Computed values

With PBEsol, we obtain for orthorhombic Rb2SrSnIBr5 (space group Pmmm, no. 47) (external pressure of 1 GPa) a lattice parameter a of 5.714 angstrom, a unit-cell parameter b of 6.007 angstrom, a cell length c of 11.47 angstrom, a theoretical density of 3.811 g/cm³, a ⟨dNN⟩ of 3.090 angstrom and a minimum distance from Rb to its nearest neighbors of 3.930 angstrom.

Calculations on rock-salt lanthanum antimonide with PBEsol yield a volume of 34 Å³ per atom. As measured, it has a volume of 33.93 Å³/atom (diffraction).

Calculations on pyrochlore Lu2Hf2O7 (space group Fd-3m) with PBEsol (remark: doubtful) yield a directionally averaged hole effective mass (harmonic mean) of 0.760 m_0.

With PBE, we obtain for trigonal Al2PAs (space group P3m1, no. 156) an electron band mass of 0.41 m_0.

With r2SCAN, we obtain for a sheet of NbWS4 (remark: doubtful: it includes the strain energy of another functional's geometry) a formation energy from the elements of -1.1 eV atom⁻¹.

With vdW-DF-cx, we obtain for SnSiO4 (space group C2) (at 3 GPa) a calculated direct band gap of 3.074 eV.

Calculations on tetragonal Sr2HfRuO6 (space group I4/m, no. 87) (+1.2% strain applied along the [110] axis) with PBE yield a volume of 13 Å³ per atom.

With PBE, we obtain for fluorite-type Al2Cu (under biaxial strain of +3% in the (001) plane, other dimensions fixed) a lowest optical-branch frequency at the BZ center (negative for an imaginary mode) of 222.2 cm-1.

Calculations on tetragonal Cs2GeBrI5 (space group I4mm, no. 107) with PW91 (remark: doubtful: it includes the strain energy of another functional's geometry) yield a formation energy from the elements of -1.0 eV atom⁻¹.

With PBE, we obtain for orthorhombic PrNiSn3 (space group Cmcm, no. 63) a volume of 24 Å³ per atom.

Calculations on hexagonal Nb2CrN3 (space group P-6m2, no. 187) with PBEsol yield a net spin moment of 0.2 μB per atom.

With SevenNet-l3i5 (machine-learned potential), we obtain for orthorhombic WMoN2 (space group Pmm2, no. 25) a bulk elastic modulus of 340 GPa.

Calculations on tetragonal Ru2Co2Zn2SiGe (space group P-4m2, no. 115) (+2.25% [100]/[001] shear strain) with revPBE (remark: doubtful) yield a mean density of states in a window of roughly ±0.2 eV centred on EF of 0.384 states/eV per atom.

Calculations on tetragonal YCo4Sb2 (space group P4_2/mnm, no. 136) with PBE yield a volume of 16 Å³ per atom.

Calculations on Sn3GeO4 (space group Cm) with PBE0 yield a calculated direct band gap of 2.961 eV.

Calculations on hexagonal Zr4AlCd (space group P-6m2, no. 187) with rSCAN (remark: doubtful: it includes the strain energy of another functional's geometry) yield a formation energy from the elements of -0.2 eV atom⁻¹.

Calculations on cubic NaSn3 (space group Pm-3m, no. 221) (-1.2% strain applied along the [001] axis) with MACE-MPA-0 (machine-learned potential) yield a lowest optical-branch frequency at the BZ center (negative for an imaginary mode) of 43.79 cm-1.

With PBEsol, we obtain for orthorhombic NiAl2 (space group Immm, no. 71) ((001) in-plane biaxial strain of -0.8%) a lowest optical-branch frequency at the BZ center (negative for an imaginary mode) of 215.3 cm-1.

With MACE-MPA-0 (machine-learned potential), we obtain for orthorhombic Hf3V2N5 (space group Immm, no. 71) a formation energy from the elements of -1.5 eV atom⁻¹.

Calculations on orthorhombic zirconium orthosilicate (space group Cmc2_1, no. 36) with HSE06@PBE yield a calculated direct band gap of 6.486 eV.

With r2SCAN, we obtain for tetragonal Hf4CN2 (space group I-4m2, no. 119) (-0.75% strain applied along the [110] axis) a mean density of states in a window of roughly ±0.2 eV centred on EF of 0.536 states/eV per atom, a strain energy Es of 0.600 meV atom⁻¹ and a uniaxial stress σ (positive in tension) of -1.909 GPa.

With PBE, we obtain for Li4YTaO6 (space group C2) (remark: doubtful: it includes the strain energy of another functional's geometry) a formation energy from the elements of -2.7 eV atom⁻¹.

Calculations on TaMo3 (space group P4/mmm) with AM05 yield a mean density of states in a window of roughly ±0.4 eV centred on EF of 0.519 states/eV per atom.

With r2SCAN, we obtain for tetragonal TiCu (space group P4/nmm, no. 129) ((001) in-plane biaxial strain of -1.5%) a mean density of states in a window of roughly ±0.2 eV centred on EF of 0.548 states/eV per atom and a Fermi-surface average of vF of 4.192 10⁵ m/s.